First-principles data

Measurements on Li6Si2O7 (P-421m) find a volume of 9.68 Å³/atom (diffraction). We ran DFT (r2SCAN) on Li6Si2O7 (lithium pyrosilicate) (P-421m, no. 113) and found that its volume per atom is 10 A^3/atom. When AsPO5 (P212121, no. 19) is calculated with diffusion Monte Carlo on cohesion (with LDA's fixed nodes), the diffusion Monte Carlo cohesive energy is 4.71 eV per atom. When NiIr2Se4 (C2/m, no. 12) is calculated with DFT (r2SCAN), the shear elastic modulus is 41 GPa and the Young's modulus of elasticity is 106 GPa. When HfTi3C2 (P-3m1, no. 164) is calculated with PBEsol+DMFT at 600 K with a fixed double counting, paramagnetic, the DMFT bandgap E_g in the PM phase is 0.0 eV, the mass renormalisation factor within DMFT is 1.11, the γ per formula unit (DMFT) is 10.6 mJ/(mol K²), the largest equal-time local moment ⟨m_z²⟩^(1/2) from dynamical mean-field theory (DMFT) is 1.55 μB and the maximum persistent local moment μ_loc (one Cartesian component, paramagnetic DMFT) is 0.11 μB.